DFT results

Formula	Space group	Case	Method	Remark	Result	experiment
AuPtCaSr	-	thin (110)-oriented layer, thickness ~8 Å, Pd replacing the outermost Au atoms	DFT-PBEsol	doubtful	electronic DOS in a window of about ±0.2 eV centered on the Fermi energy 0.322 states/eV per atom	-
VPbO$_{3}$Cl	Pnma, orthorhombic	-	DFT (r2SCAN)	-	a-axis lattice constant 10.20 Å; unit-cell parameter b 5.273 Å; lattice parameter c 7.189 Å	a = 10.03, b = 5.273, c = 7.173 Å (295 K, powder X-ray diffraction, on the paper's own axes)
Ru$_{3}$VSi$_{2}$	P4/mmm, tetragonal	Ru$_{Si}$[0] defect, 24-atom host supercell	r²SCAN+rVV10	doubtful	electronic DOS in a window of about ±0.4 eV centered on the Fermi energy 0.520 states/eV per atom; spin polarisation near the Fermi level 26.79 %; net magnetic moment of the simulation cell (spin only) 2.591 Bohr magnetons; highest spin moment of any atom 1.066 Bohr magnetons	-
manganese selenide	P6$_{3}$/mmc, hexagonal	(11$\bar{2}$0) surface plane, t$_{film}$ = 5.6 Å	DFT (r2SCAN)	not the ground state	electronic DOS in a window of about ±0.4 eV centered on the Fermi energy 0.497 states/eV per atom; spin polarisation near the Fermi level 22.63 %; highest spin moment of any atom 4.193 Bohr magnetons	-
Mg4Au3Ga	P4/mmm	neutral Ga vacancy, 32-atom cell	hybrid DFT (HSE06)	-	electronic DOS in a window of about ±0.4 eV centered on the Fermi energy 0.234 states/eV per atom	-
AuN2Se	P-1, no. 2	-	r²SCAN+rVV10	-	hole effective mass m$_{h}$* harmonically averaged over directions 1.802 m_0	-
Co$_{2}$V$_{3}$Zr	Fmm2, orthorhombic	-	DFT-PBEsol	doubtful: the cell and its end members may not have kept one structure	mixing energy relative to V$_{2}$Co and Zr$_{2}$Co in the I4/mcm structure 79.28 meV/atom	-
Al$_{5}$CuIr$_{4}$	P4/mmm, tetragonal	(101) surface plane, t$_{film}$ = 8.8 Å	vdW-DF-C09	-	electron work function 4.03 eV	-